{"formula": "B2 NbRu", "sg": "Pm-3m", "expt.": "volume 16.14 Å³/atom (diffraction)", "xc": "DFT-PBE", "mean atomic volume [Å³/atom]": 15.9}
{"formula": "ZnWO₄", "sg": "P2/c, #13", "xc": "revPBE", "calculated lowest direct bandgap [eV]": 2.856}
{"formula": "HfGe₂Si₃N₈", "sg": "Pm, #6", "case": "ε_biax = +1.6% in the (100) plane, all other strains zero", "xc": "DFT-PBEsol", "electron effective mass m* [m_e]": 0.38}
{"formula": "ordered GeS₀.₅Se₀.₅", "case": "sheet, isotropic in-plane strain of -2%", "xc": "HSE06@PBE", "calculated lowest direct bandgap [eV]": 1.328}
{"formula": "NbCu₅", "sg": "P6₃22, #182", "xc": "PET-MAD-S 1.6 (machine-learned potential)", "second-order elastic constant C44 [GPa]": 34.59, "Voigt-Reuss-Hill Poisson ratio ν_VRH": 0.352, "longitudinal wave velocity of the polycrystalline aggregate [km s⁻¹]": 5.001, "polycrystalline shear wave velocity [km s⁻¹]": 2.391, "elastic-constant Debye temperature TD [K]": 342.9}
{"formula": "ordered BeCd₂Se₁.₅Te₁.₅", "sg": "P3m1, #156", "xc": "DFT-PBEsol", "mass per unit volume [g/cm³]": 5.547, "average nearest-neighbor distance [Å]": 2.506, "a [Å]": 4.210, "unit-cell edge length c [Å]": 21.21, "mean bond length between the Be site and its 4 nearest neighbours [Å]": 2.466}
{"formula": "inverse perovskite Sc₃AlC", "xc": "SCAN", "mean atomic volume [Å³/atom]": 18.3}
{"formula": "Pb₂TiTaO₆", "sg": "P4/mmm, #123", "case": "external pressure of 12 GPa", "xc": "WC", "electronic density of states near the Fermi level (within about 0.2 eV) [states/eV per atom]": 0.264}
{"formula": "NiAs-type SnCu", "case": "under uniaxial strain of -4.5% in the [0001] direction", "xc": "DFT-PBE", "remark": "without LO-TO splitting", "ω_max(Γ) [cm^-1]": 274}
{"formula": "Nb3Zn", "sg": "Pmm2", "xc": "revTPSS", "electronic density of states near the Fermi level (within about 0.2 eV) [states/eV per atom]": 0.973, "⟨vF⟩ [10⁵ m/s]": 3.060}
{"formula": "arsenolamprite (As)", "case": "under uniaxial strain of +1.5% in the [001] direction", "expt.": "unstrained As (Cmce): volume 22.43 Å³/atom (diffraction)", "xc": "PBE+D3(BJ)", "mean atomic volume [Å³/atom]": 21.9}
{"formula": "ZnGeN₂", "sg": "Ima2, #46", "case": "external pressure of 20 GPa", "expt.": "ZnGeN2 (Pna21) at ambient pressure: band gap 3.2 eV (powder, diffuse reflectance at room temperature)", "xc": "DFT-r2SCAN", "calculated lowest direct bandgap [eV]": 0.181}
{"formula": "L12 Ni₃Fe", "expt.": "ordered moment 2.99 μB (Cu3Au type, for Fe, ordered state)", "xc": "LAK", "electronic density of states near the Fermi level (within about 0.2 eV) [states/eV per atom]": 0.513, "spin polarization near the Fermi level [%]": -52.74, "maximum site-projected spin moment [μB]": 3.325}
{"formula": "CrFe₂Co", "sg": "I4/mmm, #139", "xc": "DFT-PBEsol", "remark": "doubtful", "ΔHf [eV atom⁻¹]": 0.03}
{"formula": "MgCd3S4", "sg": "Amm2", "case": "-4.5% uniaxial strain along [001]", "xc": "DFT-PBE", "distance from magnesium to the furthest atom in its first coordination sphere [Å]": 2.485, "avg. transverse strain εT [%]": 1.878}
{"formula": "TaV₃O₈", "sg": "Amm2, #38", "xc": "DFT-r2SCAN", "electronic density of states near the Fermi level (within about 0.4 eV) [states/eV per atom]": 0.296, "spin polarization near the Fermi level [%]": 99.91, "maximum site-projected spin moment [μB]": 1.692}
{"formula": "GeTiO₄", "sg": "Cmmm, #65", "xc": "GW (G0W0 from PBE)", "calculated lowest direct bandgap [eV]": 2.855}
{"formula": "delafossite CuTaN₂", "sg": "R3̄m, #166", "case": "under biaxial strain of -1.2% in the (0001) plane", "expt.": "unstrained CuTaN2 (R-3m): volume 12.38 Å³/atom (293 K, diffraction)", "xc": "DFT-r2SCAN", "mean atomic volume [Å³/atom]": 12.2}
{"formula": "ScCl₃", "sg": "R3̄, #148", "case": "ε_biax = +4.5% in the (0001) plane, all other strains zero", "xc": "DFT (LDA)", "hole conductivity effective mass (directional harmonic mean) [m_e]": 1.045, "ΔE vs. the undeformed cell [meV/atom]": 13.46, "⟨σ∥⟩ (tension positive) [GPa]": 2.432}
{"formula": "InF3", "sg": "R-3c", "expt.": "band gap 8.2 eV", "xc": "HSE06@PBE", "calculated lowest direct bandgap [eV]": 6.396}
{"formula": "AgCuIn₄", "sg": "I422, #97", "case": "under biaxial strain of -3% in the (110) plane", "xc": "SevenNet-l3i5 (machine-learned potential)", "mean atomic volume [Å³/atom]": 21.6}
{"formula": "ordered CdS₀.₇₅Se₀.₂₅", "sg": "P4̄3m, #215", "case": "under uniaxial strain of -1% in the [110] direction", "xc": "GLLB-SC", "electron effective mass m* [m_e]": 0.14}
{"formula": "ordered Si₀.₁₂₅Ge₀.₈₇₅", "sg": "Pmm2, #25", "case": "+0.75% [100]/[010] shear strain", "xc": "MACE-MPA-0 (machine-learned potential)", "ΔE vs. the undeformed cell [meV/atom]": 0.123, "shearing stress (τ) [GPa]": 0.229}
{"formula": "trigonal Te", "expt.": "volume 33.99 Å³/atom (diffraction)", "xc": "PET-OMat-S (machine-learned potential)", "remark": "doubtful: it relaxed to a cell whose proportions differ from the given one's by over 8%", "mean atomic volume [Å³/atom]": 35.2}
{"formula": "MgLiSn", "sg": "F4̄3m, #216", "case": "under uniaxial strain of +3% in the [111] direction", "xc": "DFT-PBE", "calculated band gap [eV]": 0.00}
{"formula": "CuSiO₃", "sg": "Imm2, #44", "xc": "DFT-PBEsol", "electronic density of states near the Fermi level (within about 0.2 eV) [states/eV per atom]": 0.430, "spin polarization near the Fermi level [%]": -47.79, "maximum site-projected spin moment [μB]": 0.512}
{"formula": "CoMnV2O7", "sg": "C2", "case": "+3% uniaxial strain along [010]", "xc": "rev-vdW-DF2", "electronic density of states near the Fermi level (within about 0.4 eV) [states/eV per atom]": 0.480, "spin polarization near the Fermi level [%]": -42.73, "maximum site-projected spin moment [μB]": 4.101}
{"formula": "Mg2Cd3HgTe6", "sg": "Cm", "case": "+2% biaxial strain in the (100) plane", "xc": "MACE-MPA-0 (machine-learned potential)", "mean atomic volume [Å³/atom]": 36.6}
{"formula": "Al3InO6", "sg": "R3", "xc": "DFT-PBEsol", "calculated band gap [eV]": 3.65}
{"formula": "Fe₇Co", "sg": "Im3̄m, #229", "xc": "DFT (LDA)", "calculated band gap [eV]": 0.00}
{"formula": "GaSe", "case": "sheet", "xc": "DFT-r2SCAN", "calculated lowest direct bandgap [eV]": 2.468}
{"formula": "ZrGeSi₂O₈", "sg": "C2/m, #12", "xc": "PET-OMat-S (machine-learned potential)", "mean atomic volume [Å³/atom]": 9.7}